Calculated properties

ReO3-type ferric fluoride (Pm-3m), parallel spins
functional: LDA (VWN)
magnetic moment: 1.12 μB/atom

UOsGa5 (P4/mmm), +3% biaxial strain in the (100) plane, other dimensions held
functional: PBEsol
magnetic moment: 0.00 μB/atom

Ni2Fe (P2/m), [010]–[001] shear strain: +3.6%
functional: PBEsol
magnetic moment: 1.28 μB/atom
measured: unstrained Ni2Fe (alloy, Fm-3m): saturation moment per atom 1.444 μB (2 K, SQUID)

TlNiAlF6 (P312)
functional: mTASK
magnetic moment: 0.22 μB/atom

tetragonal potassium trifluoromanganate (I4/mcm), -3% [001] uniaxial strain
functional: HSE06
remark: not the ground state
magnetic moment: 1.00 μB/atom

L12 PtNi3, +1% equibiaxial strain in (111)
functional: LDA
magnetic moment: 0.56 μB/atom
measured: unstrained PtNi3 (Cu3Au type (L1_2), ordered, Pm-3m): saturation moment per atom 0.38 μB (annealed, ordered; extrapolated to 0 K)

Ni2GeO4 (nickel orthogermanate) (Fd-3m), P = 5 GPa
functional: PBEsol
magnetic moment: 0.57 μB/atom

FeCo4AgGa2 (P4/mmm), at the lattice parameters of FeRh4AgGa2
functional: PBEsol
magnetic moment: 0.93 μB/atom

L10 NiFe
functional: LDA
magnetic moment: 1.53 μB/atom
measured: Fe0.5Ni0.5 (alloy, Fm-3m): saturation moment per atom 1.56 μB (single crystal, 300 K, disordered, volume magnetization)

Rb2LiCrH6 (P-3m1)
functional: PBEsol
magnetic moment: 0.30 μB/atom

FePd8Cu2 (C2/m), +2% (001) biaxial strain, out-of-plane dimension fixed
functional: HSE06
magnetic moment: 0.53 μB/atom

Pb2FeMoO6 (P4/mmm)
functional: vdW-DF
magnetic moment: 0.35 μB/atom

MgCr5Se8 (F-43m)
functional: HSE06
magnetic moment: 1.14 μB/atom

TbNiBi (F-43m)
functional: LDA+U
magnetic moment: 2.00 μB/atom

Mn3PtPd2 (P4/mmm)
functional: r2SCAN
remark: not the ground state
magnetic moment: 2.25 μB/atom

TiCu3 (Pm-3m), at the lattice parameters of TiPd3
functional: HSE06
magnetic moment: 0.64 μB/atom